Calculations on RbTlSb2S4 [C2] with SG4 (remark: without LO-TO splitting) yield an ω_max(Γ) of 330 cm-1.
Calculations on In2Al2As3Bi [R3m] with DFT-r2SCAN (remark: without LO-TO splitting) yield an ω_max(Γ) of 351 cm-1.
With DFT-PBEsol, we obtain for tetragonal beryllium cadmium sulfide (BeCd4S5) [I-4] (remark: without LO-TO splitting) an ω_max(Γ) of 499 cm-1.
With DFT-HSE06, we obtain for Ta2Pt3 [I4/mmm] (remark: without LO-TO splitting) an ω_max(Γ) of 197 cm-1.
Calculations on Rb5AuO2Te [P4/mmm] (on the lattice of Rb5AgO2Te) with SevenNet-l3i5 (machine-learned potential) (remark: without LO-TO splitting) yield an ω_max(Γ) of 534 cm-1.
Calculations on Ruddlesden-Popper strontium orthotitanate [I4/mmm] (strained +0.75% in shear between [001] and [110]) with DFT-r2SCAN (remark: without LO-TO splitting) yield an ω_max(Γ) of 563 cm-1. In experiments on unstrained Sr2TiO4 (I4/mmm), the highest zone-centre phonon is 578 cm⁻¹ (powder, Raman).
Calculations on wurtzite GaP [P63mc] (+1.5% biaxial strain in the (11-20) plane, other dimensions held) with DFT-PBEsol (remark: without LO-TO splitting) yield an ω_max(Γ) of 350 cm-1. Measurements on unstrained GaP (zinc blende, F-43m) find a highest zone-centre phonon of 367.3 cm⁻¹ (300 K, Raman scattering).
With DFT-r2SCAN, we obtain for tetragonal GaInAsP [P-4m2] (uniaxial strain ε = -0.75% along [001]) (remark: without LO-TO splitting) an ω_max(Γ) of 347 cm-1.
With DFT (LDA), we obtain for YNiAs [P63/mmc] (remark: without LO-TO splitting) an ω_max(Γ) of 296 cm-1.
With DFT-r2SCAN, we obtain for rhombohedral AgHg2Ga intermetallic [R3m] (remark: without LO-TO splitting) an ω_max(Γ) of 142 cm-1.
Calculations on monoclinic BeBaGeO4 [Cm] (fixed BaBeSiO4 cell) with DFT-PBEsol (remark: without LO-TO splitting) yield an ω_max(Γ) of 915 cm-1.
Calculations on Sr2AgCuS4 [C2/m] with DFT-PBEsol (remark: without LO-TO splitting) yield an ω_max(Γ) of 328 cm-1.
Calculations on stannite Cu2ZnGeSe4 [I-42m] (+2% biaxial strain in the (001) plane, other dimensions held) with DFT-PBEsol (remark: without LO-TO splitting) yield an ω_max(Γ) of 246 cm-1.
With MACE-MPA-0 (machine-learned potential), we obtain for triclinic Ga2InAlS4Se2 [P1] (uniaxial strain ε = +2.4% along [010]) (remark: without LO-TO splitting) an ω_max(Γ) of 401 cm-1.
With DFT-r2SCAN, we obtain for ScAlN2 [P4mm] (remark: without LO-TO splitting) an ω_max(Γ) of 852 cm-1.
With PET-OMat-S (machine-learned potential), we obtain for Cu3Au-type Ni3Pt (+1.5% biaxial strain parallel to (001), zero out-of-plane strain) (remark: without LO-TO splitting) an ω_max(Γ) of 238 cm-1.
With DFT-r2SCAN, we obtain for rhombohedral barium lutetium oxide (Ba3Lu4O9) [R3] (remark: without LO-TO splitting) an ω_max(Γ) of 685 cm-1.
With DFT-r2SCAN, we obtain for hexagonal Ba3BSbO3 [P63/mmc] (remark: without LO-TO splitting) an ω_max(Γ) of 1187 cm-1.
With DFT (LDA), we obtain for tetragonal Pt2InSn intermetallic [P4/mmm] (remark: without LO-TO splitting) an ω_max(Γ) of 167 cm-1.
With AM05, we obtain for orthorhombic cesium tin hydride (CsSnH) [Ama2] (remark: without LO-TO splitting) an ω_max(Γ) of 1511 cm-1.
Calculations on PtCu [Pm-3m] with DFT-r2SCAN (remark: without LO-TO splitting) yield an ω_max(Γ) of 212 cm-1.
With DFT-r2SCAN, we obtain for CaLa2PtN [P4/mmm] (remark: without LO-TO splitting) an ω_max(Γ) of 437 cm-1.
With HISS, we obtain for φ-In2Ag [I4/mcm] (pressure: 0.5 GPa) (remark: without LO-TO splitting) an ω_max(Γ) of 185 cm-1.
With DFT-r2SCAN, we obtain for trigonal cadmium indium antimonide (Cd9InSb2) [P-3m1] (remark: without LO-TO splitting) an ω_max(Γ) of 148 cm-1.